| Crystal | Space group | Case | Method | Remark | Result | lab value |
|---|---|---|---|---|---|---|
| AgBiSe2 (silver bismuth selenide) | P3m1, #156 | constrained to the AuBiSe2 lattice | PBE+D3(BJ) | - | density of states within about 0.2 eV of the Fermi level 0.144 states/eV per atom | - |
| MnBi (manganese bismuth) | P63/mmc, #194 | pressurized to 1.5 GPa | revTPSS | - | density of states within about 0.2 eV of the Fermi level 0.440 states/eV per atom; mean Fermi velocity 6.052 10⁵ m/s; spin polarisation near the Fermi level 8.03 %; largest spin moment on one atom 3.449 μB | MnBi (P63/mmc) at ambient pressure: ordered moment 3.5 μB (single crystal, for Mn, 300 K, single-crystal neutron diffraction) |
| TaTiCN | R3m, #160 | - | PBE | - | density of states within about 0.2 eV of the Fermi level 0.329 states/eV per atom; mean Fermi velocity 6.796 10⁵ m/s | - |
| LiCd3 | Pm-3m, #221 | - | r2SCAN | - | density of states within about 0.2 eV of the Fermi level 0.330 states/eV per atom; mean Fermi velocity 12.33 10⁵ m/s; shear modulus (Hill average) 14.91 GPa; Young's modulus (Hill average) 40.33 GPa; elastic constant C11 56.81 GPa; elastic constant C12 40.00 GPa | - |
| Sn7C | Cm, #8 | - | PBEsol | - | density of states within about 0.2 eV of the Fermi level 0.265 states/eV per atom | - |
| Pb5C3Ge2 | P3m1, #156 | pressurized to 3 GPa | rev-vdW-DF2 | - | density of states within about 0.2 eV of the Fermi level 0.291 states/eV per atom | - |
| ScNiO3 | P4mm, #99 | - | r2SCAN | - | density of states within about 0.2 eV of the Fermi level 0.294 states/eV per atom | - |
| ordered Si0.5Ge0.5 | P63/mmc, #194 | - | PBE | - | density of states within about 0.2 eV of the Fermi level 0.365 states/eV per atom; mean Fermi velocity 11.04 10⁵ m/s; shear modulus (Hill average) 27.03 GPa; Young's modulus (Hill average) 71.93 GPa; Poisson's ratio (Hill average) 0.331; longitudinal speed of sound in a polycrystal 4.872 km/s | - |
| CsCl-type AgZn | - | -1% uniaxial strain parallel to [111] | PBE+SOC | - | density of states within about 0.2 eV of the Fermi level 0.239 states/eV per atom; mean Fermi velocity 14.75 10⁵ m/s | - |
| Mo3CrN4 | P2/m, #10 | - | LAK | doubtful | density of states within about 0.2 eV of the Fermi level 0.380 states/eV per atom; spin polarisation near the Fermi level -5.68 %; largest spin moment on one atom 2.390 μB | - |
| CSi7 | P3m1, #156 | - | rev-vdW-DF2 | - | density of states within about 0.2 eV of the Fermi level 0.099 states/eV per atom | - |
| Ge2Ga2Te5 | R3m, #160 | - | AM05 | doubtful | density of states within about 0.2 eV of the Fermi level 0.292 states/eV per atom | - |
| AuGaO2 | P63/mmc | on the lattice of AgGaO2 | PBE | doubtful | density of states within about 0.2 eV of the Fermi level 0.055 states/eV per atom | - |
| MnFeCo3Ni3 | P-4m2, #115 | - | LDA | - | density of states within about 0.2 eV of the Fermi level 1.277 states/eV per atom; spin polarisation near the Fermi level -4.65 %; largest spin moment on one atom 2.622 μB | - |
| TaNb2TiC3 | R3m, #160 | - | PBE | - | density of states within about 0.2 eV of the Fermi level 0.519 states/eV per atom | - |
| MnTe (manganese telluride) | P63/mmc, #194 | shear strain of +3.38% between the [0001] and [11-20] directions | PBEsol | doubtful | density of states within about 0.2 eV of the Fermi level 0.343 states/eV per atom | - |